Calculated properties

[WC] RuB2-type OsB2, at 4 GPa: theoretical energy band gap = 0.0 eV [measured: OsB2 (orthorhombic, Pmmn) at ambient pressure: band gap = 0 eV (metallic, no gap)]
[PBE] MnSe2O6 in No. 14: net spin moment = 0.3 Bohr magnetons per atom
[GW (G0W0 from PBE)] W3MoS8 in No. 25, ε_biax = -3.6% in the (010) plane, all other strains zero: theoretical energy band gap = 1.2 eV [measured: Mo0.25W0.75S2 (alloy, P63/mmc): band gap = 2.27 eV (1 layer, 300 K, scanning tunnelling spectroscopy)]
[MACE-MPA-0 (machine-learned potential)] CsCl-type RuSi in Pm-3m: speed of sound (longitudinal, polycrystalline) = 7.414 km/s, transverse wave speed cT in a polycrystalline solid = 3.744 km/s, Debye temperature from elastic constants = 536.8 K
[PBEsol] SnSSe, sheet, +2.4% biaxial strain in its plane: theoretical lowest direct band-gap energy E_dir = 1.362 eV
[PBEsol] Y2CNIBr, 2D sheet: average nearest-neighbour interatomic distance = 2.176 Å, distance between the outermost atomic planes = 6.588 Å, lattice constant a = 3.736 Å, cell parameter along the b axis = 7.178 Å, mean first-shell distance at the Y site = 2.466 Å
[PBE] SnGe in No. 51: Debye temperature from elastic constants = 236.0 K
[PBEsol] Sc2GaY3N6 in Cm: volume = 13 Å³ per atom